DFT results

Compound, Space group, System, Theory, Remark, Result, measured
CdI2-type I2Mg, P-3m1, -, vdW-DF-cx, -, enthalpy of formation -1.1 eV per atom, formation enthalpy = -364.1 kJ/mol (quoted from a thermochemical compilation)
1T-GeI2, -, on the r2SCAN+rVV10 structure, G₀W₀@r2SCAN, -, calculated lowest direct bandgap 2.91 eV, band gap = 2.59 eV (optical measurement)
A-type Pr2O3, P-3m1, on the r2SCAN structure, G₀W₀@HSE06, 4f levels left out, calculated E_gap 6.1 eV, "band gap = 3.9 eV (single crystal, optical absorption edge)"
triclinic Ag2Mo2O7, P-1, -, revPBE+D3, -, average volume per atom 14 Å3/atom, volume = 13.36 Å³/atom (diffraction)
MnGeAs2, I-42d, -, RPBE, in its own antiferromagnetic order, net spin moment 0.0 μ_B/atom, -
orthorhombic O21Pb4Se6V2, Fdd2, -, vdW-DF3-opt2, -, unit-cell parameter a 12.304 Å; b-axis lattice constant 24.753 Å; lattice parameter c 12.948 Å, "a = 12.215, b = 25.029 Å (single crystal, 296 K, single-crystal X-ray diffraction, on the paper's own axes)"
orthorhombic B4O7Pb, Pmn21, -, HSE06+D3, -, calculated lowest direct bandgap 6.36 eV, -
orthorhombic Rh2Si, Pnma, -, optB88-vdW, -, enthalpy of formation -0.6 eV per atom, -
D019 Al3Y, P63/mmc, -, MS2, -, enthalpy of formation -0.5 eV per atom, "formation enthalpy = -185.6 kJ/mol, or -0.4809 eV/atom (Calvet calorimetry)"
CsCl-type CuY, -, -, r2SCAN+rVV10, -, unit-cell parameter a 3.448 Å, "a = 3.476 Å (CsCl type, 298 K)"
hexagonal Pb3Sc5, P63/mcm, -, HSE06, -, enthalpy of formation -0.6 eV per atom, "formation enthalpy = -490.4 kJ/mol, or -0.6353 eV/atom (high-temperature direct synthesis calorimetry)"
monoclinic Bi4Pb7Se13, C2/m, -, LAK, -, average volume per atom 32 Å3/atom, "volume = 28.80 Å³/atom (300 K, diffraction)"